First-principles data

When the (0 1 0) surface plane of orthorhombic PtSi<sub>2</sub>C<sub>2</sub>Sn in No. 44 (9.7-Å-thick slab) is calculated with DFT (PBE), the mean distance to the nearest neighbour is 1.987 Å, the distance between the film's outermost nuclei is 8.611 Å and the shortest distance between two atoms is 1.769 Å.

We ran DFT (PBE) on the (0 0 1) surface plane of B20 nickel monosilicide (6.7-Å-thick slab) and found that its surface energy is 1.06 J/m².

Experiment gives EuSe (Fm-3m) an ordered moment of 6.96 μB (NaCl type, for Eu, extrapolated to 0 K). When EuSe in Fm-3m is calculated with PW91, the largest spin moment on one atom is 6.762 μB.

We ran LAK on C<sub>N</sub> (site 2 of 8) in monoclinic Sn<sub>3</sub>GeSi<sub>2</sub>N<sub>8</sub> in No. 6 (6.25% C substitution) and found that its net spin moment of the cell is 1 μB and its largest spin moment on one atom is 0.421 μB.

As measured, CaSiO3 (P-1) has a volume of 12.18 Å³/atom (diffraction). When rhombohedral monocalcium silicate in No. 167 is calculated with MACE-MPA-0 (machine-learned potential), the volume is 14.1 Å³ per atom.

We ran PBE+D3(BJ) on Sn substituting for Al in GaAlAs2 in P-4m2 (under +2% of biaxial strain in the (001) plane, 1 in 8) and found that its substitution energy is 1.52 eV.

We ran SevenNet-0 (machine-learned potential) on the (001) surface of HfMoSi in Pnma (8.2 Å film) and found that its surface energy is 2.27 J/m².

In experiments on Si3N4 (γ, spinel, Fd-3m), the band gap is 5.05 eV (direct). We ran PBE0@PBE on β-trisilicon tetranitride in No. 176 and found that its calculated smallest direct gap is 6.631 eV.

We ran DFT (PBE) on neutral C<sub>i</sub> in orthorhombic Nb<sub>3</sub>CN<sub>2</sub> in No. 38 (30 atoms per supercell) and found that its density of states within about 0.4 eV of the Fermi level is 0.270 states/eV per atom.

We ran vdW-DF-C09 on the (1 1 0) surface plane of tetragonal MoGeSi in No. 107 (9.2-Å-thick slab) and found that its density of states within about 0.2 eV of the Fermi level is 0.538 states/eV per atom.

When the (1 0 0) surface plane of monoclinic HfTiGe<sub>2</sub>Si<sub>2</sub> in No. 5 (6.5-Å-thick slab) is calculated with DFT (PBEsol), the density of states within about 0.2 eV of the Fermi level is 0.584 states/eV per atom.

When rhombohedral Li<sub>2</sub>IrReO<sub>6</sub> in No. 148 is calculated with DFT (PBE), the calculated widest gap near the Fermi level is 0.214 eV and the calculated gap between filled and empty levels is 0.214 eV.

We ran DFT (PBE) on a neutral Mn vacancy in LaMnSi in P4/nmm (24-atom cell) and found that its mean outward shift of the defect site's first shell of neighbours is -0.252 Å and its largest shift of a host atom is 0.357 Å.

We ran DFT (r2SCAN) on Cd substituting for Sn (site 4 of 4) in Ag5CuSn2 in Pm (12.5% Cd) and found that its lattice constant a is 7.829 Å, its lattice constant b is 4.710 Å, its lattice constant c is 7.874 Å, its mean distance from the doped site to its 12 nearest neighbours is 2.938 Å and its change in volume per atom is -0.760 %.

We ran PBE+D3(BJ) on In<sub>Sn</sub> in monoclinic TiSnSe<sub>4</sub> in No. 11 (16.7% In substitution) and found that its density of states within about 0.4 eV of the Fermi level is 0.307 states/eV per atom.

When Mg2ZnO3 in P-3m1 is calculated with HSE06@PBE, the calculated widest gap near the Fermi level is 4.578 eV and the calculated gap between filled and empty levels is 4.578 eV.

We ran DFT (PBEsol) on rhombohedral K<sub>4</sub>PtPd in No. 166 and found that its elastic Debye temperature is 141.1 K.

When the (1 0 0) surface plane of D022-TiGa<sub>3</sub> (7.6-Å-thick slab) is calculated with DFT (PBEsol), the density of states within about 0.2 eV of the Fermi level is 0.769 states/eV per atom.

When a two-dimensional crystal of monoclinic HfSn<sub>3</sub>S<sub>8</sub> in No. 12 (1L) is calculated with r2SCAN+D3(BJ), the mean distance to the nearest neighbour is 2.556 Å, the height between the outermost atoms is 2.958 Å, the lattice constant a is 3.646 Å and the lattice constant b is 12.69 Å.

We ran PBE+D3 on a sheet of Ga2TeSe in P3m1 (2 layers) (remark: doubtful) and found that its ionization potential is 5.45 eV.

When the (1 1 0) surface plane of tetragonal Ta<sub>2</sub>VC<sub>3</sub> in No. 139 (6.6-Å-thick slab) is calculated with DFT (LDA), the density of states within about 0.2 eV of the Fermi level is 0.536 states/eV per atom.

When the (1 1 0) surface plane of Heusler NbRu<sub>2</sub>Al (8.7-Å-thick slab) is calculated with DFT (r2SCAN), the density of states within about 0.2 eV of the Fermi level is 0.512 states/eV per atom.

We ran DFT (r2SCAN) on neutral Va<sub>In</sub> (site 5 of 5) in monoclinic In<sub>5</sub>NP<sub>2</sub>As<sub>2</sub> in No. 8 (30 atoms per supercell) and found that its mean outward shift of the defect site's first shell of neighbours is -0.275 Å and its largest shift of a host atom is 0.404 Å.

We ran PET-MAD-S 1.6 (machine-learned potential) on the (11-20) surface plane of rhombohedral ordered Sn<sub>0.25</sub>Si<sub>0.25</sub>Ge<sub>0.5</sub> in No. 160 (slab thickness 8.3 Å, H-passivated) and found that its surface energy relative to the bulk and H2 molecules is 0.330 J/m².

When HfTiZrSe4Te2 in Cm is calculated with PBE+D3(BJ), the density of states within about 0.4 eV of the Fermi level is 0.314 states/eV per atom and the energy of mixing from Hf2ZrSe4Te2 and Ti2ZrSe4Te2 in the C2/m structure is 5.934 meV/atom.

When Fe<sub>Al</sub> in tetragonal IrAl<sub>2</sub> in No. 123 (on 1 of 16 sublattice sites) is calculated with DFT (PBE), the density of states within about 0.4 eV of the Fermi level is 0.368 states/eV per atom, the spin polarisation near the Fermi level is -12.99 %, the net spin moment of the cell is 2.842 μB and the largest spin moment on one atom is 2.739 μB.

When the (010) surface of WMo2 in Cmmm (13.2 Å film) is calculated with DFT (LDA), the density of states within about 0.2 eV of the Fermi level is 0.695 states/eV per atom.

When Cd<sub>Ga</sub> (site 1 of 4) in a sheet of In<sub>2</sub>Ga<sub>4</sub>SeS<sub>5</sub> (on 1 of 12 sublattice sites) is calculated with DFT (PBE), the lattice constant a is 3.788 Å, the lattice constant b is 19.72 Å, the height between the outermost atoms is 5.218 Å, the mean distance from the doped site to its 4 nearest neighbours is 2.635 Å and the change in area per atom is 1.834 %.

When the (1 0 0) surface plane of tetragonal Li<sub>3</sub>Cl<sub>2</sub>I in No. 139 (5.8-Å-thick slab) is calculated with hybrid DFT (HSE06) (remark: doubtful: the cell's symmetry or starting geometry may have kept it from a lower structure), the calculated smallest direct gap is 3.490 eV.

When neutral Va<sub>O</sub> (site 6 of 6) in trigonal MgZn<sub>5</sub>O<sub>6</sub> in No. 156 (relative to the pure elements, supercell of 36 atoms) is calculated with DFT (PBEsol) (remark: doubtful: it includes the strain energy of another functional's geometry), the formation energy is 5.41 eV.

We ran DFT (PBE) on the (0 1 0) surface plane of orthorhombic BaLaBi in No. 44 (5.2-Å-thick slab) and found that its mean distance to the nearest neighbour is 3.408 Å, its distance between the film's outermost nuclei is 4.962 Å and its shortest distance between two atoms is 3.291 Å.

We ran DFT (PBEsol) on the (10-10) surface plane of cinnabar-type mercury(II) selenide (9.8-Å-thick slab) and found that its mean distance to the nearest neighbour is 2.519 Å, its distance between the film's outermost nuclei is 8.827 Å and its shortest distance between two atoms is 2.498 Å.